Relaxed structures from a DFT study of Mn on Ti's site in BaTiO3 (R3m)

They can include metastable forms and reference structures, such as a clean host or a free molecule. Learned potentials proposed many of the starting structures, and made any amorphous part.

A periodic cell (Ba12MnO36Ti11, net moment 3 μB), relaxed in HSE06 with forces of up to 0.11 eV/Å left:
60
Lattice="-5.6797 6.5584 -4.6628 2.8399 8.198 4.6628 5.6797 6.5584 -4.6628" pbc="T T T"
Ba 0.002 13.104 -9.262
Ba -0.002 9.865 -7.005
O -2.844 9.794 -6.885
O 2.843 9.791 -6.884
O 1.448 17.226 -6.882
O -1.336 12.328 -6.833
O 1.338 12.328 -6.833
O -0.001 14.646 -6.833
Mn 0.001 13.092 -5.862
Ba -2.818 11.468 -4.69
Ba 2.82 11.471 -4.693
Ba 0.006 16.355 -4.693
O 1.379 9.036 -4.552
O 0.002 11.449 -4.562
O -1.441 13.935 -4.554
O 1.442 13.932 -4.555
O 4.22 13.946 -4.553
O -2.834 6.504 -4.545
O 2.836 6.504 -4.548
O -4.295 9.031 -4.547
O -1.381 9.033 -4.549
O 4.298 9.028 -4.547
O 2.834 16.34 -4.549
O 1.381 18.864 -4.546
Ti 0 9.816 -3.62
Ti 5.679 9.84 -3.624
Ti 2.835 14.743 -3.623
Ba -0.004 13.101 -2.352
Ba 5.683 13.108 -2.351
Ba -2.884 8.166 -2.343
Ba 2.883 8.159 -2.343
O -1.387 5.744 -2.222
O 1.385 5.746 -2.221
O 0 8.152 -2.23
O -1.459 10.673 -2.217
O 1.457 10.663 -2.22
O 4.234 10.66 -2.224
O -2.841 13.071 -2.213
O 2.84 13.059 -2.218
O -1.384 15.582 -2.213
O 1.382 15.585 -2.219
O 4.298 15.584 -2.222
Ti -0.003 6.544 -1.301
Ti 2.843 11.45 -1.299
Ti -2.843 11.465 -1.289
Ti -0.003 16.375 -1.291
Ti 5.684 16.375 -1.288
Ba -0.003 9.816 -0.021
Ba 2.842 14.749 -0.025
O -0.001 4.866 0.109
O 1.462 7.385 0.114
O 2.848 9.782 0.116
O -1.381 12.302 0.12
O 1.383 12.304 0.111
O 4.299 12.303 0.11
Ti 2.844 8.174 1.048
Ti 0.015 13.087 1.041
Ti 5.665 13.082 1.039
Ba 2.841 11.453 2.32
O 1.386 9.028 2.445

A periodic cell (Ba12MnO36Ti11, charge -1, net moment 4 μB), relaxed in HSE06 with forces of up to 0.26 eV/Å left:
60
Lattice="-5.6797 6.5584 -4.6628 2.8399 8.198 4.6628 5.6797 6.5584 -4.6628" pbc="T T T"
Ba -0.003 13.12 -9.287
Ba 0.002 9.875 -6.986
O -2.812 9.811 -6.892
O 2.822 9.781 -6.885
O -1.33 12.345 -6.877
O 1.445 12.296 -6.93
O 1.472 17.291 -6.895
Mn 0.018 13.11 -5.829
Ba -2.816 11.475 -4.68
Ba 2.835 11.466 -4.675
O -2.844 6.521 -4.57
O 4.282 9.064 -4.598
O 1.413 13.943 -4.606
O -1.436 13.969 -4.561
O 1.397 18.882 -4.555
O 2.855 6.521 -4.548
O -1.391 8.989 -4.545
O 1.4 8.986 -4.541
O 0.01 11.344 -4.464
O 4.191 13.969 -4.544
O 2.815 16.356 -4.541
Ti 0.005 9.772 -3.576
Ti 5.68 9.769 -3.58
Ti 2.819 14.759 -3.609
Ba 5.668 13.112 -2.359
Ba -2.859 8.184 -2.342
Ba 2.872 8.18 -2.331
O 5.687 8.37 -2.342
Ba -0.002 13.1 -2.334
O -1.371 5.754 -2.228
O 1.411 5.758 -2.222
O 0.003 8.152 -2.194
O -1.465 10.659 -2.195
O 1.457 10.654 -2.187
O 4.2 10.73 -2.222
O -2.81 13.103 -2.217
O 2.797 13.094 -2.223
O -1.382 15.604 -2.222
O 1.377 15.59 -2.238
O 4.279 15.581 -2.227
Ti 0.007 6.495 -1.251
Ti -2.838 11.491 -1.277
Ti 2.808 11.485 -1.263
Ti 0 16.401 -1.283
Ti 5.674 16.39 -1.277
Ba -0.003 9.83 -0.002
Ba 5.675 9.848 -0.038
Ba 2.833 14.734 -0.007
O 1.404 2.514 0.059
O 0.002 4.962 0.078
O 1.475 7.409 0.125
O 2.855 9.811 0.126
O -1.389 12.307 0.106
O 1.381 12.314 0.121
O 4.32 12.333 0.123
Ti 2.852 8.196 1.058
Ti -0.055 13.148 1.084
Ti 5.696 13.124 1.067
Ba 2.829 11.478 2.325
O 1.386 9.029 2.444

A periodic cell (Ba12MnO36Ti11, charge -2, net moment 5 μB), relaxed in HSE06 with forces of up to 0.15 eV/Å left:
60
Lattice="-5.6797 6.5584 -4.6628 2.8399 8.198 4.6628 5.6797 6.5584 -4.6628" pbc="T T T"
Ba 0.009 13.13 -9.296
Ba -0.002 9.868 -6.984
O 1.543 12.224 -7.008
O -2.849 9.776 -6.903
O 2.852 9.773 -6.901
O 1.472 17.263 -6.903
Mn 0.002 13.119 -5.826
Ba 2.845 11.48 -4.656
O -2.818 6.521 -4.588
O 2.825 6.52 -4.586
Ba 0.002 6.551 -4.648
O 4.273 9.056 -4.591
O -1.399 9.008 -4.541
O 1.406 9.008 -4.546
O 0.006 11.36 -4.497
O 1.506 14.002 -4.501
O 4.231 13.981 -4.545
O 2.849 16.4 -4.545
Ti 0.025 9.809 -3.561
Ti 5.658 9.772 -3.55
Ti 2.854 14.786 -3.589
O 5.676 8.342 -2.35
O 4.141 5.663 -2.348
Ba -2.855 8.19 -2.341
Ba 2.851 8.206 -2.321
O 4.223 10.702 -2.251
Ba 0.008 13.114 -2.326
Ba 5.672 13.104 -2.337
O -1.369 5.757 -2.232
O 1.37 5.757 -2.234
O 0 8.159 -2.201
O -1.459 10.664 -2.218
O 1.447 10.657 -2.223
O -2.835 13.091 -2.198
O 2.836 13.098 -2.22
O -1.392 15.589 -2.198
O 1.4 15.616 -2.215
O 4.287 15.607 -2.213
Ti -2.837 11.477 -1.264
Ti 0.003 16.405 -1.258
Ti 5.68 16.398 -1.264
Ti 0.003 6.509 -1.234
Ti 2.842 11.536 -1.202
Ba 2.839 4.91 -0.016
Ba 0.021 9.845 -0.015
Ba 5.665 9.851 -0.022
O 1.404 2.506 0.071
O -0.004 4.951 0.077
O 1.446 7.399 0.126
O 2.836 9.795 0.124
O -1.378 12.298 0.072
O 1.434 12.287 0.069
O 4.247 12.277 0.072
O 7.063 12.296 0.07
O 4.179 7.421 0.168
Ti 2.829 8.2 1.084
Ti -0.072 13.157 1.102
Ti 5.756 13.158 1.099
Ba 2.845 11.486 2.319
O 1.39 9.024 2.468

A periodic cell (Ba12MnO36Ti11, charge -3), relaxed in HSE06 with forces of up to 0.11 eV/Å left:
60
Lattice="-5.6797 6.5584 -4.6628 2.8399 8.198 4.6628 5.6797 6.5584 -4.6628" pbc="T T T"
Ba 0.001 13.139 -9.288
Ba -0.002 9.864 -6.972
O 1.501 12.241 -7.027
O -2.85 9.788 -6.934
O 2.854 9.798 -6.925
O 1.465 17.253 -6.918
Mn 0.002 13.113 -5.78
Ba -2.829 11.473 -4.678
O -2.822 6.513 -4.604
O 2.822 6.528 -4.596
Ba -0.005 6.572 -4.647
O -4.252 9.036 -4.623
O -1.424 9.011 -4.595
O 1.401 9.019 -4.581
O 4.273 9.046 -4.606
O 0 11.388 -4.562
Ba 2.832 11.489 -4.647
O 1.473 13.987 -4.565
O 4.222 13.97 -4.575
O 2.831 16.398 -4.581
Ti 0.056 9.876 -3.554
Ti 2.789 14.751 -3.596
Ti -2.957 4.971 -3.494
Ti 2.954 4.988 -3.502
Ti 5.618 9.75 -3.474
O 4.179 5.679 -2.361
O 5.682 8.296 -2.369
Ba 0.002 3.277 -2.327
O -1.385 5.739 -2.262
O 1.386 5.74 -2.267
Ba -2.86 8.18 -2.339
Ba 2.856 8.202 -2.311
O 1.414 10.632 -2.283
O 4.259 10.669 -2.306
Ba 0.013 13.116 -2.334
O 2.83 13.097 -2.264
Ba 5.672 13.108 -2.345
O 1.4 15.598 -2.25
O -0.004 8.138 -2.227
O -1.462 10.671 -2.242
O -2.827 13.089 -2.223
O -1.393 15.581 -2.233
O 4.298 15.612 -2.229
Ti 5.68 16.388 -1.267
Ti -0.003 6.493 -1.225
Ti -2.842 11.468 -1.245
Ti -0.002 16.428 -1.211
Ti 2.84 11.572 -1.134
O 0.004 4.973 0.024
Ba 0.015 9.822 -0.024
Ba 5.664 9.826 -0.019
O 1.463 12.248 0.002
O 4.217 12.248 0
O 1.458 7.388 0.1
O 4.21 7.402 0.114
O 2.85 9.789 0.084
O -1.39 12.293 0.066
O 7.068 12.297 0.061
Ti 2.889 8.172 1.072
O 1.379 9.037 2.448

A periodic cell (Ba12MnO36Ti11, charge -3, net moment 6 μB), relaxed in HSE06 with forces of up to 0.11 eV/Å left:
60
Lattice="-5.6797 6.5584 -4.6628 2.8399 8.198 4.6628 5.6797 6.5584 -4.6628" pbc="T T T"
Ba 0.003 9.835 -6.98
O 1.532 12.209 -7.025
O 2.86 9.771 -6.91
O 1.462 17.268 -6.914
Ti -2.842 8.199 -5.83
Mn 0.004 13.113 -5.815
O -2.808 6.469 -4.592
Ba 0.017 6.55 -4.648
O 2.817 6.551 -4.62
Ba 5.669 6.564 -4.644
O -1.426 9 -4.595
O 1.384 9.008 -4.574
O 4.266 9.055 -4.598
Ba 2.849 11.485 -4.649
O 1.512 13.985 -4.554
O 4.248 13.972 -4.581
O 2.854 16.402 -4.599
O -0.016 11.357 -4.525
Ti 2.791 14.81 -3.562
Ti 0.049 9.826 -3.535
Ti 5.634 9.768 -3.516
O 2.818 3.341 -2.368
O 4.157 5.696 -2.381
O 5.68 8.332 -2.355
Ba 0.008 3.285 -2.329
O -1.379 5.742 -2.258
O 1.364 5.779 -2.253
Ba -2.844 8.183 -2.327
Ba 2.834 8.195 -2.325
O 1.411 10.62 -2.275
O 4.239 10.672 -2.287
Ba 0.014 13.12 -2.324
O 2.837 13.063 -2.257
Ba 5.664 13.114 -2.343
O 1.511 15.561 -2.323
O -0.024 8.172 -2.241
O -1.47 10.665 -2.248
O -2.826 13.089 -2.217
O -1.42 15.579 -2.25
O 4.312 15.6 -2.245
Ti -2.845 11.475 -1.262
Ti -0.023 6.51 -1.204
Ti 2.85 11.558 -1.167
Ti 5.687 16.36 -1.244
Ba 2.825 4.912 -0.014
O -0.014 4.98 0.044
Ba 0.012 9.823 -0.017
Ba 5.663 9.855 0.004
O 1.458 12.243 0.024
O 4.214 12.269 -0.001
O 7.08 12.31 0.04
O 1.366 2.536 0.076
O 1.446 7.401 0.105
O 4.181 7.41 0.149
O 2.842 9.791 0.095
O -1.373 12.282 0.062
Ti 2.862 8.212 1.097
Ti -0.076 13.138 1.128
Ti 5.771 13.099 1.171
O 1.4 9.025 2.45

A periodic cell (Ba12MnO36Ti11, charge -3, net moment 4 μB), relaxed in HSE06 with forces of up to 0.13 eV/Å left:
60
Lattice="-5.6797 6.5584 -4.6628 2.8399 8.198 4.6628 5.6797 6.5584 -4.6628" pbc="T T T"
Ba 0.005 9.847 -6.965
O 1.54 12.216 -7.009
O 2.851 9.772 -6.894
O 1.469 17.247 -6.908
Ti -2.828 8.194 -5.816
Mn 0.008 13.116 -5.812
Ba -2.835 11.479 -4.665
O -2.826 6.481 -4.578
Ba 0.011 6.553 -4.624
O 2.812 6.555 -4.61
Ba 5.674 6.563 -4.644
O 4.293 9.054 -4.593
Ba 2.852 11.48 -4.646
O -1.37 9.037 -4.524
O 1.41 9.018 -4.548
O 0.008 11.38 -4.496
O 1.498 14.008 -4.514
O 4.222 13.978 -4.544
O 2.841 16.395 -4.549
Ti 2.829 14.788 -3.56
Ti -2.895 4.949 -3.515
Ti 0.044 9.821 -3.535
Ti 5.64 9.786 -3.503
O 2.805 3.344 -2.356
O 4.164 5.701 -2.378
O 5.701 8.338 -2.366
Ba 0.007 3.286 -2.324
Ba -2.83 8.186 -2.319
Ba 2.845 8.199 -2.309
O 4.252 10.684 -2.288
Ba 0.007 13.122 -2.314
Ba 5.685 13.109 -2.327
O -1.377 5.745 -2.239
O 1.371 5.775 -2.25
O -0.004 8.169 -2.203
O 1.437 10.65 -2.242
O -1.457 10.664 -2.208
O -2.84 13.067 -2.215
O 2.827 13.097 -2.238
O 1.412 15.605 -2.242
O 4.275 15.607 -2.216
Ti 0.035 6.518 -1.191
Ti -2.826 11.484 -1.247
Ti 2.843 11.555 -1.165
Ti 5.678 16.355 -1.231
O 1.421 2.501 0.048
Ba 0.026 9.836 0.001
Ba 5.673 9.855 0.015
O 1.443 12.266 0.049
O 4.213 12.276 0.004
O 0.005 4.959 0.056
O 1.413 7.381 0.102
O 4.163 7.41 0.13
O 2.823 9.802 0.075
O -1.392 12.281 0.077
O 7.069 12.304 0.052
Ti 2.892 8.24 1.12
Ti 5.775 13.091 1.173
O 1.363 9.021 2.446
O 4.172 8.992 2.361

A periodic cell (Ba12MnO36Ti11, charge +3), relaxed in HSE06:
60
Lattice="-5.6797 6.5584 -4.6628 2.8399 8.198 4.6628 5.6797 6.5584 -4.6628" pbc="T T T"
O 1.578 12.208 -7.073
O -2.805 9.798 -6.905
O 2.885 9.761 -6.893
Ba -0.026 9.918 -6.932
O 1.431 17.194 -6.949
O -0.025 14.506 -6.75
O -1.209 12.421 -6.733
Ti -3.003 8.257 -5.834
Ti 2.826 8.389 -5.716
Mn -0.242 13.253 -5.587
O -0.011 11.729 -4.769
O 1.174 13.816 -4.79
Ba 2.744 11.552 -4.661
O -2.791 6.525 -4.633
Ba -0.059 6.581 -4.639
Ba 5.639 6.583 -4.587
O -4.237 8.99 -4.617
O 1.473 9.034 -4.632
O 4.287 9.016 -4.594
O -1.327 9.057 -4.58
O -1.384 13.912 -4.628
O 2.849 16.292 -4.603
O 1.476 18.82 -4.619
O 2.88 6.493 -4.535
Ti 5.61 10.038 -3.527
Ti -0.127 9.697 -3.349
Ti 2.909 14.951 -3.329
O -1.336 10.639 -2.358
O 1.467 15.513 -2.355
Ba -0.043 3.315 -2.333
O 1.518 5.708 -2.287
O -1.303 5.766 -2.258
Ba -2.943 8.191 -2.285
O 0.021 8.2 -2.277
Ba 2.792 8.226 -2.292
O 4.348 10.581 -2.326
O 1.469 10.667 -2.31
Ba -0.038 13.14 -2.259
O 2.857 13.056 -2.317
Ba 5.64 13.163 -2.274
O 4.244 15.578 -2.278
O -2.83 13.06 -2.237
O -1.386 15.589 -2.244
Ti 2.689 11.545 -1.226
Ti -0.151 6.585 -1.132
Ti -2.954 11.589 -1.145
O -1.387 7.337 -0.005
Ba -0.053 9.892 0.038
O 1.493 12.245 -0.03
O -1.381 12.271 0.023
O 0.003 4.916 0.062
Ba 2.799 4.896 0.053
O 1.474 7.395 0.111
O 2.859 9.767 0.093
Ba 5.669 9.898 0.061
O 4.292 12.304 0.055
Ti 5.474 13.143 1.11
Ti -0.118 13.193 1.1
Ti 2.608 8.329 1.23
O 1.42 9.001 2.396

A periodic cell (Ba12MnO36Ti11, charge +3, net moment 2 μB), relaxed in HSE06 with forces of up to 0.20 eV/Å left:
60
Lattice="-5.6797 6.5584 -4.6628 2.8399 8.198 4.6628 5.6797 6.5584 -4.6628" pbc="T T T"
O 1.562 12.224 -7.097
O 1.429 17.194 -6.954
O -2.808 9.797 -6.91
O 2.881 9.763 -6.895
Ba -0.021 9.913 -6.933
O -1.25 12.388 -6.768
O 0.005 14.57 -6.762
Ti -3.001 8.255 -5.841
Ti 2.829 8.378 -5.715
Mn -0.314 13.295 -5.664
O 1.173 13.675 -4.751
Ba 2.807 11.519 -4.668
O 0.096 11.796 -4.742
O -2.782 6.534 -4.631
Ba -0.059 6.583 -4.629
Ba 5.635 6.583 -4.593
O -4.222 8.983 -4.62
O 1.483 9.031 -4.629
O 4.291 9.011 -4.597
O -1.303 9.099 -4.583
O 2.822 16.256 -4.599
O 1.482 18.815 -4.627
O 2.872 6.496 -4.545
Ti 5.623 10.022 -3.504
Ti -0.118 9.708 -3.322
Ti 2.907 14.935 -3.303
Ba -0.044 3.314 -2.332
O 1.514 5.711 -2.284
O -1.304 5.764 -2.253
Ba -2.925 8.186 -2.284
O 0.011 8.201 -2.275
Ba 2.77 8.238 -2.312
O -1.342 10.639 -2.337
O 4.347 10.585 -2.325
O 1.46 10.666 -2.309
O -2.83 13.058 -2.251
O 2.857 13.061 -2.311
Ba 5.641 13.164 -2.266
O 1.466 15.514 -2.339
O -1.388 15.586 -2.251
O 4.242 15.578 -2.275
Ba -0.051 13.15 -2.241
Ti 2.685 11.549 -1.22
Ti -0.148 6.584 -1.115
Ti -2.949 11.588 -1.148
O -1.386 7.326 0.005
O 4.255 7.378 -0.023
O 1.493 12.247 -0.031
O -1.387 12.266 0.024
O 0.015 4.904 0.067
Ba 2.785 4.883 0.06
O 1.463 7.395 0.105
O 2.849 9.774 0.088
Ba -0.063 9.892 0.053
Ba 5.671 9.92 0.073
O 4.296 12.308 0.061
Ti -0.118 13.196 1.107
Ti 5.48 13.151 1.122
Ti 2.606 8.332 1.219
O 1.42 8.999 2.387

A periodic cell (Ba12MnO36Ti11, charge +3, net moment 2 μB), relaxed in DD-RSH-CAM:
60
Lattice="-5.6797 6.5584 -4.6628 2.8399 8.198 4.6628 5.6797 6.5584 -4.6628" pbc="T T T"
O 1.447 17.219 -6.951
O -2.798 9.826 -6.925
Ba -0.009 9.845 -6.948
O 2.853 9.782 -6.873
O -1.297 12.299 -6.904
O 1.424 12.275 -6.94
O 0.018 14.601 -6.801
Ti -2.992 8.301 -5.87
Mn 0.087 13.05 -5.847
Ti 2.807 8.373 -5.719
Ba 5.661 6.604 -4.651
O -4.202 8.996 -4.657
O 0.021 11.594 -4.661
O -1.285 13.822 -4.729
O 1.364 13.856 -4.702
O 1.477 18.796 -4.673
Ba -0.07 6.613 -4.598
O 1.491 9.004 -4.629
O 4.279 9.011 -4.598
O -1.337 9.078 -4.568
Ba 2.818 11.499 -4.622
O 2.822 16.27 -4.574
O -2.829 6.493 -4.55
O 2.896 6.481 -4.52
Ti -2.969 4.993 -3.54
Ti 5.579 9.99 -3.489
Ti -0.151 9.827 -3.409
Ti 2.884 14.937 -3.312
Ba -0.067 3.332 -2.311
O 1.474 5.704 -2.316
Ba -2.888 8.23 -2.327
O 0.007 8.227 -2.28
Ba 2.771 8.247 -2.284
O -1.357 10.643 -2.323
O 4.327 10.62 -2.333
O -2.817 13.074 -2.266
O 2.816 13.074 -2.285
Ba -0.06 13.152 -2.255
Ba 5.617 13.16 -2.285
O 1.471 15.537 -2.305
O 4.238 15.571 -2.265
O -1.358 5.782 -2.226
O 1.474 10.687 -2.245
O -1.367 15.6 -2.244
Ti -2.996 11.575 -1.187
Ti 2.67 11.577 -1.185
Ti -0.16 6.639 -1.148
Ba 2.754 4.925 0.046
O -1.357 7.345 0.02
Ba -0.068 9.889 0.031
Ba 5.64 9.887 0.034
O 1.435 12.28 0.024
O 4.261 12.307 0.05
O 0.003 4.874 0.084
O 1.467 7.398 0.102
O 2.872 9.742 0.098
O -1.371 12.317 0.099
Ti 5.447 13.146 1.119
Ti 2.603 8.312 1.227
O 1.42 9.006 2.376

A periodic cell (Ba12MnO36Ti11, charge +3, net moment 6 μB), relaxed in DD-RSH-CAM with forces of up to 0.19 eV/Å left:
60
Lattice="-5.6797 6.5584 -4.6628 2.8399 8.198 4.6628 5.6797 6.5584 -4.6628" pbc="T T T"
Ba -0.012 9.848 -6.954
O 1.44 17.207 -6.951
O -2.797 9.828 -6.922
O 2.858 9.779 -6.872
O -1.288 12.307 -6.906
O 1.436 12.269 -6.926
O -0.029 14.547 -6.784
Ti -2.996 8.303 -5.863
Mn 0.085 13.025 -5.824
Ti 2.806 8.368 -5.719
Ba 5.653 6.592 -4.655
O 0.022 11.577 -4.654
O -1.271 13.818 -4.718
O 1.376 13.851 -4.694
O 1.474 18.796 -4.677
Ba -0.068 6.611 -4.602
O -4.209 8.995 -4.65
O 1.492 9.005 -4.63
O 4.284 9.014 -4.596
O -1.34 9.074 -4.565
Ba 2.818 11.494 -4.619
O 2.816 16.272 -4.581
O -2.834 6.497 -4.545
O 2.886 6.49 -4.541
Ti -2.969 4.992 -3.534
Ti 5.579 10.011 -3.512
Ti -0.154 9.824 -3.407
Ti 2.881 14.94 -3.312
Ba -0.065 3.332 -2.316
O 1.476 5.709 -2.322
Ba -2.888 8.232 -2.33
O 0.001 8.228 -2.279
Ba 2.771 8.239 -2.278
O -1.36 10.644 -2.32
O 4.332 10.617 -2.337
O -2.818 13.066 -2.271
O 2.817 13.076 -2.288
Ba 5.616 13.166 -2.284
O 1.47 15.541 -2.303
O 4.239 15.577 -2.271
O -1.359 5.787 -2.226
O 1.474 10.69 -2.244
Ba -0.06 13.157 -2.246
O -1.366 15.602 -2.242
Ti -0.157 6.649 -1.152
Ti -3 11.569 -1.19
Ti 2.674 11.578 -1.185
Ba 2.765 4.933 0.033
O -1.359 7.351 0.017
Ba -0.065 9.896 0.035
Ba 5.633 9.889 0.045
O 1.442 12.283 0.024
O 0.002 4.887 0.075
O 1.469 7.401 0.098
O 2.873 9.753 0.094
O -1.371 12.318 0.104
O 4.268 12.309 0.053
Ti 5.454 13.163 1.117
Ti 2.614 8.313 1.216
O 1.43 9.002 2.368

A periodic cell (Ba12MnO36Ti11, net moment 3 μB), relaxed in DD-RSH-CAM with forces of up to 0.15 eV/Å left:
60
Lattice="-5.6797 6.5584 -4.6628 2.8399 8.198 4.6628 5.6797 6.5584 -4.6628" pbc="T T T"
Ba 0 13.103 -9.27
Ba 0.002 9.862 -7
O -2.842 9.79 -6.884
O 2.844 9.789 -6.881
O 1.45 17.226 -6.882
O -1.338 12.325 -6.837
O 1.339 12.327 -6.837
O 0.001 14.643 -6.834
Mn 0 13.091 -5.856
Ba -2.819 11.47 -4.692
Ba 2.817 11.474 -4.694
Ba 0 16.356 -4.691
O 4.217 13.952 -4.551
O -2.835 6.498 -4.542
O 2.835 6.498 -4.545
O -1.376 9.033 -4.546
O 1.38 9.031 -4.548
O 4.301 9.031 -4.545
O -0.001 11.433 -4.549
O -1.449 13.939 -4.547
O 1.45 13.94 -4.55
O 2.834 16.335 -4.549
Ti 0.002 9.808 -3.62
Ti 5.677 9.85 -3.632
Ti 2.838 14.747 -3.624
Ba -0.003 13.103 -2.352
Ba 5.686 13.114 -2.353
Ba -2.88 8.165 -2.345
Ba 2.882 8.157 -2.34
O -1.38 5.747 -2.221
O 1.378 5.748 -2.223
O -0.001 8.145 -2.226
O -1.464 10.674 -2.217
O 1.464 10.663 -2.219
O 4.231 10.661 -2.225
O -2.841 13.063 -2.216
O 2.843 13.051 -2.218
O -1.377 15.587 -2.211
O 1.376 15.588 -2.217
O 4.304 15.587 -2.219
Ti -0.001 6.548 -1.301
Ti 2.842 11.448 -1.303
Ti -2.843 11.464 -1.293
Ti -0.003 16.38 -1.287
Ti 5.683 16.38 -1.288
Ba -0.002 9.82 -0.023
Ba 2.839 14.749 -0.032
O 1.376 2.477 0.118
O -0.001 4.868 0.105
O 1.467 7.391 0.117
O 2.846 9.775 0.116
O -1.375 12.304 0.121
O 1.382 12.304 0.11
O 4.299 12.304 0.106
O 7.055 12.305 0.116
Ti 2.842 8.177 1.049
Ti 0.019 13.086 1.032
Ti 5.661 13.079 1.03
Ba 2.841 11.448 2.312
O 1.38 9.033 2.447

A periodic cell (Ba12MnO36Ti11, charge -1, net moment 4 μB), relaxed in DD-RSH-CAM with forces of up to 0.16 eV/Å left:
60
Lattice="-5.6797 6.5584 -4.6628 2.8399 8.198 4.6628 5.6797 6.5584 -4.6628" pbc="T T T"
Ba -0.009 13.118 -9.284
Ba 0.001 9.874 -6.985
O -2.814 9.8 -6.888
O 2.825 9.768 -6.879
O -1.335 12.342 -6.874
O 1.46 12.288 -6.938
O 1.477 17.295 -6.894
Mn 0.021 13.115 -5.835
Ba -2.819 11.471 -4.679
Ba 2.837 11.467 -4.681
O -2.845 6.513 -4.567
O 4.289 9.071 -4.6
O 1.412 13.94 -4.603
O 2.853 6.515 -4.542
O -1.39 8.995 -4.542
O 1.397 8.994 -4.536
O 0.01 11.344 -4.468
O 4.183 13.971 -4.536
O 2.813 16.348 -4.537
O 1.396 18.881 -4.55
Ti 0.002 9.773 -3.582
Ti 5.686 9.769 -3.589
Ti 2.814 14.759 -3.611
O 5.69 8.382 -2.357
Ba 5.673 13.108 -2.353
Ba -2.859 8.186 -2.343
Ba 2.88 8.183 -2.339
Ba -0.007 13.101 -2.332
O -1.362 5.756 -2.226
O 1.408 5.761 -2.221
O 0.005 8.153 -2.191
O -1.47 10.665 -2.192
O 1.457 10.656 -2.189
O 4.193 10.735 -2.223
O -2.81 13.098 -2.214
O 2.795 13.087 -2.219
O -1.379 15.606 -2.217
O 1.372 15.59 -2.235
O 4.284 15.581 -2.222
Ti 0.011 6.496 -1.257
Ti -2.839 11.493 -1.28
Ti 2.808 11.48 -1.27
Ti 0 16.397 -1.284
Ti 5.671 16.387 -1.273
Ba -0.005 9.835 -0.005
Ba 5.672 9.85 -0.045
Ba 2.831 14.745 -0.005
O 1.402 2.515 0.058
O 0.001 4.965 0.074
O 1.483 7.415 0.127
O 4.238 7.41 0.103
O 2.851 9.801 0.128
O -1.388 12.309 0.106
O 1.383 12.314 0.122
O 4.318 12.337 0.129
Ti 2.854 8.196 1.061
Ti -0.057 13.146 1.081
Ti 5.699 13.122 1.063
Ba 2.832 11.475 2.321
O 1.378 9.031 2.449

A periodic cell (Ba12MnO36Ti11, charge -2, net moment 5 μB), relaxed in DD-RSH-CAM:
60
Lattice="-5.6797 6.5584 -4.6628 2.8399 8.198 4.6628 5.6797 6.5584 -4.6628" pbc="T T T"
Ba 0.005 13.127 -9.303
Ba 0.001 9.866 -6.988
O 1.556 12.215 -7.025
O -2.849 9.768 -6.899
O 2.852 9.765 -6.896
O 1.479 17.266 -6.9
Mn 0.002 13.119 -5.815
Ba 2.843 11.485 -4.656
O -2.819 6.515 -4.589
Ba 0 6.545 -4.65
O 2.823 6.514 -4.587
O 4.277 9.061 -4.592
O -1.392 9.008 -4.535
O 1.402 9.004 -4.54
O 0.007 11.343 -4.493
O 1.52 14.015 -4.497
O 4.23 13.989 -4.54
O 2.851 16.398 -4.543
Ti 0.024 9.8 -3.556
Ti 5.659 9.774 -3.558
Ti 2.861 14.793 -3.585
O 4.129 5.652 -2.365
O 5.677 8.36 -2.369
Ba -2.851 8.186 -2.342
Ba 2.853 8.206 -2.319
Ba 0.011 13.109 -2.335
Ba 5.671 13.1 -2.338
O -1.364 5.76 -2.229
O 1.365 5.76 -2.232
O 0.003 8.156 -2.198
O -1.464 10.665 -2.213
O 1.453 10.657 -2.215
O 4.214 10.708 -2.246
O -2.836 13.086 -2.196
O 2.839 13.097 -2.215
O -1.387 15.593 -2.193
O 1.397 15.62 -2.212
O 4.293 15.608 -2.21
Ti -2.837 11.479 -1.266
Ti 0.003 16.4 -1.263
Ti 5.68 16.398 -1.263
Ti 0.003 6.505 -1.236
Ti 2.842 11.541 -1.206
Ba 2.841 4.91 -0.018
Ba 5.662 9.849 -0.029
Ba 0.021 9.85 -0.019
O 1.398 2.51 0.072
O -0.005 4.957 0.074
O 1.447 7.402 0.131
O 2.832 9.79 0.133
O -1.373 12.303 0.071
O 1.431 12.289 0.07
O 4.248 12.276 0.072
O 7.057 12.295 0.071
O 4.165 7.427 0.175
Ti 2.822 8.202 1.089
Ti -0.07 13.157 1.095
Ti 5.754 13.158 1.093
Ba 2.843 11.489 2.314
O 1.382 9.027 2.469

A periodic cell (Ba12MnO36Ti11, charge -3), relaxed in DD-RSH-CAM with forces of up to 0.18 eV/Å left:
60
Lattice="-5.6797 6.5584 -4.6628 2.8399 8.198 4.6628 5.6797 6.5584 -4.6628" pbc="T T T"
Ba 0.008 13.132 -9.277
O 1.539 12.222 -7.05
Ba -0.007 9.891 -6.968
O -2.855 9.774 -6.927
O 2.855 9.781 -6.92
O 1.478 17.265 -6.917
Mn 0.002 13.113 -5.781
Ba -0.008 6.571 -4.655
Ba -2.804 11.477 -4.684
Ba 2.811 11.5 -4.661
O -2.817 6.505 -4.606
O 2.819 6.514 -4.6
O -1.419 8.996 -4.575
O 1.402 9.003 -4.568
O 4.277 9.055 -4.612
O 4.225 13.982 -4.562
O 2.842 16.406 -4.567
O 0.002 11.346 -4.522
O 1.507 14.012 -4.53
Ti 0.051 9.843 -3.552
Ti 2.816 14.777 -3.598
Ti 2.945 4.972 -3.534
Ti 5.624 9.768 -3.505
O 4.141 5.66 -2.387
O 5.68 8.344 -2.397
Ba 0.005 13.116 -2.361
O -1.373 5.743 -2.259
O 1.374 5.742 -2.264
Ba -2.881 8.176 -2.34
Ba 2.873 8.192 -2.308
O 1.425 10.623 -2.269
O 4.246 10.68 -2.309
Ba 5.672 13.102 -2.349
O -0.003 8.139 -2.219
O -1.47 10.662 -2.226
O -2.834 13.089 -2.208
O 2.833 13.09 -2.249
O -1.394 15.588 -2.214
O 1.403 15.611 -2.236
O 4.298 15.616 -2.221
Ti -2.839 11.473 -1.256
Ti 5.679 16.396 -1.266
Ti -0.002 6.487 -1.24
Ti 2.84 11.568 -1.158
Ti -0.004 16.421 -1.233
O 1.42 2.493 0.035
O 0.002 4.978 0.024
Ba 0.018 9.831 -0.026
Ba 5.664 9.812 -0.032
O 4.214 12.247 0.007
O 1.465 12.252 0.008
O 1.453 7.396 0.11
O 4.176 7.421 0.147
O 2.842 9.786 0.1
O -1.377 12.29 0.061
O 7.057 12.292 0.055
Ti 2.862 8.18 1.077
Ti -0.105 13.162 1.132
Ba 2.842 11.471 2.323
O 1.377 9.032 2.461
